* monoclinic magnesium metasilicate (MgSiO3) (space group C2/m, monoclinic), (100) surface plane, d_slab = 15.5 Å: MACE-MPA-0 (machine-learned potential) surface energy per unit area 0.9 J/m^2
* germanium monoselenide (GeSe), 2D slab: HSE06@PBE VBM depth below vacuum 4.4 eV
* InGaSb2 (space group P3m1), (11-20) surface, 8.9 Å film: PBEsol VBM depth below vacuum 4.8 eV
* SnGeSi2O8 (space group Pm): HSE06@PBE computed band gap 4.2 eV
* monoclinic GeSi2O6 (space group C2, monoclinic), In(Ge) center, substitution level 1/4: HSE06 computed widest DOS gap near the Fermi level EF 5.359 eV, computed electronic gap between occupied and empty levels 0.000 eV, net μ_spin per cell 1 μ_B, highest spin moment of any atom 0.172 μ_B
* tetragonal Bi2AlGa (space group P-4m2, tetragonal), neutral Bi(Ga) center, supercell size: 32 atoms: PBE average outward breathing displacement of the defect's nearest neighbours 0.291 Å, largest displacement of a host atom 0.291 Å
* CuPt-ordered AlGaAs2(11-20) surface (space group R3m, rhombohedral), d_slab = 16.1 Å: MS2 VBM depth below vacuum 5.4 eV
* Cr23C6-type Co23B6, neutral C(i) center, supercell of 29 atoms, under cobalt-rich conditions: PET-OMat-S (machine-learned potential) ΔEf 1.1 eV
* tetragonal CaTiO3 (space group I4/mcm): rigid-ion Morse (force field) average volume per atom 11 Å³ per atom; vs expt.: volume 11.76 Å³/atom (298 K, diffraction)
* Ga2TeSe (space group R3m), sheet, 3 layers: HSE06@PBE (remark: doubtful) E_vac − E_CBM 4.5 eV
* PtPdSe2S2 (space group Pc), sheet, 2 layers: LDA E_vac − E_CBM 4.7 eV
* tetragonal TaTiSr2O6 (space group I4/m, tetragonal), Nb(Ta) center, substitution level 1/4: PBE (remark: doubtful: it includes the strain energy of another functional's geometry) ΔE_sub 0.4 eV
* C11b tungsten disilicide, vanadium substitutional on W, 1-in-9 doping, with +2% equibiaxial strain parallel to (001): PBEsol ΔE_sub -0.2 eV
* brookite TiO2 (space group Pbca): MACE-MPA-0 (machine-learned potential) average volume per atom 11 Å³ per atom; vs expt.: volume 10.72 Å³/atom (diffraction)
* monoclinic Ga5P4As(010) surface (space group Cm, monoclinic), d_slab = 7.9 Å: WC computed minimum vertical band gap 1.445 eV; vs expt.: GaP0.8As0.2 (alloy, F-43m): smallest direct gap 2.44 eV (polycrystal, 1e+17 carriers per cm³, 300 K, electroreflectance)
* cubic NbTaNaKO6 (space group F-43m, cubic): PBE average volume per atom 13 Å³ per atom
* orthorhombic PdPtSi2(100) surface (space group Pmn2_1, orthorhombic), d_slab = 7.1 Å: LDA electronic density of states near the Fermi level (within about 0.2 eV) 0.383 states/eV per atom
* Ga5PAs2Sb2 (space group R3m), (11-20) surface, 4.1 Å film: LDA VBM depth below vacuum 5.2 eV
* In2GaPAs2 (space group Cm), (010) surface, 6.2 Å film: RPBE E_vac − E_CBM 4.5 eV
* Cu3Au-type Ni3Mn, neutral V(Mn) center, supercell of 32 atoms, under nickel-rich conditions: PBE ΔEf 1.7 eV
* HfO2 (space group Pca21), (100) surface, 7.8 Å film: HSE06@PBE computed band gap 5.9 eV; vs expt.: bulk HfO2 (monoclinic, P21/c): band gap 5.8 eV
* monoclinic Al4GeO8 (space group C2/m, monoclinic), Cd(Al) center (6-fold site), substitution level 1/8: r2SCAN lattice parameter a 12.04 Å, b-axis length 2.966 Å, c-axis lattice parameter 9.291 Å, doped-site bond distance d_avg, averaged over the 6 nearest neighbours 2.179 Å, volumetric strain based on volume per atom 5.977 %
* trigonal NbTaN (space group P31m, trigonal), F(N) center (site 2 of 2), substitution level 1/9: r2SCAN lattice parameter a 5.315 Å, c-axis lattice parameter 5.000 Å, doped-site bond distance d_avg, averaged over the 6 nearest neighbours 2.271 Å, volumetric strain based on volume per atom 1.421 %
* hexagonal hafnium disulphide (HfS2) (space group P6_3/mmc, hexagonal), 2D slab, 1 monolayer: r2SCAN E_vac − E_CBM 5.8 eV
* molybdenum (Mo), (110) slab, about 9 Å thick, with iron in place of the outermost molybdenum: revPBE computed band gap 0.0 eV
* tetragonal BiLaO2I2 (space group P4mm, tetragonal): HSE06@PBE computed minimum vertical band gap 2.731 eV
* orthorhombic indium monoselenide (InSe) (space group Pnnm, orthorhombic), (010) surface plane, d_slab = 22.2 Å: PBE surface energy per unit area 0.6 J/m^2
* cubic InAgRbCsBr6 (space group F-43m, cubic): PBE+D3 average volume per atom 34 Å³ per atom
* YBiSSe2 (space group R3m): PET-OMat-S+D3(BJ) (machine-learned potential) (remark: without LO-TO splitting) top zone-centre optical mode 249 cm⁻¹
* HfSi2, (110) film, about 11 Å thick, with Ti for the outermost Hf: PBE workfunction 3.6 eV
* monoclinic Sn2GeSeTe2 (space group P2_1/m, monoclinic): SevenNet-0 (machine-learned potential) formation enthalpy -0.3 eV per atom
* rhombohedral AlGaSb2 (space group R3m, rhombohedral): HSE06@PBE computed band gap 0.6 eV